TaNi2In (space group Fm-3m, cubic)
functional: hybrid DFT (HSE06)
N(E) within ~0.2 eV of EF: 0.353 states/eV per atom
Fermi velocity averaged over the Fermi surface: 5.610 10⁵ m/s

LaInSe3 (space group Pnma, orthorhombic)
functional: mBEEF
theoretical lowest direct bandgap: 1.315 eV

Ti3S2Te4 (space group P3m1)
functional: r2SCAN+rVV10
N(E) within ~0.2 eV of EF: 0.401 states/eV per atom
Voigt–Reuss–Hill shear modulus: 20.48 GPa
E_Hill: 50.67 GPa
elastic stiffness c11: 97.37 GPa
elastic stiffness c12: 26.29 GPa
elastic stiffness c13: 11.30 GPa

VRh7 (space group Fm-3m, cubic)
functional: vdW-DF-cx
N(E) within ~0.2 eV of EF: 0.980 states/eV per atom

TaCrC (space group P3m1, trigonal)
functional: rMS-RPBEl
N(E) within ~0.2 eV of EF: 0.432 states/eV per atom
Fermi velocity averaged over the Fermi surface: 3.944 10⁵ m/s

CsCl-type LaCd (space group Pm-3m, cubic)
functional: DFT (r2SCAN)
mass density: 6.852 g cm⁻³
avg. NN distance rNN: 3.407 Å
lattice parameter a: 3.934 Å
⟨d⟩ from the Cd site to its 8 NNs: 3.407 Å
measured: a = 3.91 Å (CsCl type (B2))

AlGa5Te6 (space group Cm, monoclinic)
functional: HSE06+D3(BJ)
remark: doubtful: it includes the strain energy of another functional's geometry
mixing energy relative to GaTe and AlTe in the C2/m structure: -2.140 meV/atom

Hf4SeS (space group P-6m2, hexagonal)
functional: SOGGA
mean atomic volume: 19.3 Å³ per atom

Cs2KAl3Bi3H3 (space group R3, rhombohedral)
functional: r2SCANh
theoretical energy gap: 1.41 eV

KBiF4 (space group P4/mmm, tetragonal)
functional: hybrid DFT (HSE06)
heat of formation: -2.64 eV atom⁻¹

NiCo2Sn2 (space group P-6m2, hexagonal)
functional: PET-OMat-S (machine-learned potential)
remark: not the ground state
Voigt–Reuss–Hill shear modulus: 50.00 GPa
E_Hill: 132.1 GPa
elastic stiffness c11: 183.5 GPa
elastic stiffness c12: 100.2 GPa
elastic stiffness c13: 75.87 GPa
elastic stiffness c33: 235.8 GPa

Au2AlGaS4 (space group I-4)
functional: DFT (PBEsol)
min. optical phonon freq. at Γ (imag. as negative): -28.63 cm-1

FrTlInCl3 (space group Cmmm, orthorhombic)
functional: hybrid DFT (HSE06)
remark: doubtful: it includes the strain energy of another functional's geometry
mixing energy relative to FrTl2Cl3 and FrIn2Cl3 in the I4/mmm structure: 0.514 meV/atom

aluminium selenide (Al2Se3) (space group Cc, monoclinic), -2% isotropic strain within the (001) plane
functional: DFT (r2SCAN)
mean atomic volume: 24.5 Å³ per atom
measured: unstrained Al2Se3 (Cc): volume 24.63 Å³/atom (diffraction)

spinel MgV2O4 (space group Fd-3m), +2% biaxial strain in the (001) plane
functional: DFT (r2SCAN)
remark: not the ground state
mean atomic volume: 10.5 Å³ per atom
measured: unstrained MgV2O4 (Fd-3m): volume 10.66 Å³/atom (diffraction)

LaAu4 (space group I4/mmm, tetragonal)
functional: MS-B86bl
N(E) within ~0.2 eV of EF: 0.363 states/eV per atom